BaYbSbH [P4/nmm]
functional: r2SCAN+rVV10
V/N: 26.4 Å3/atom

LaReSi [P4/nmm, no. 129]
functional: r2SCAN
V/N: 22.2 Å3/atom

NaSr4N2I3 [R-3m, no. 166]
functional: r2SCAN+rVV10
V/N: 27.4 Å3/atom

UGa2 [P6/mmm, no. 191]
functional: r2SCAN
V/N: 21.3 Å3/atom
measured: volume = 20.52 Å³/atom (diffraction)

HfTa2C3 [Immm, no. 71]
functional: r2SCAN
V/N: 11.5 Å3/atom

magnesium tellurite [Pnma, no. 62]
functional: r2SCAN+rVV10
V/N: 11.9 Å3/atom

NaMoO2 [P-1, no. 2]
functional: r2SCAN+U
V/N: 10.6 Å3/atom

NaTl2YCl6 [I4/m, no. 87]
functional: r2SCAN
V/N: 28.7 Å3/atom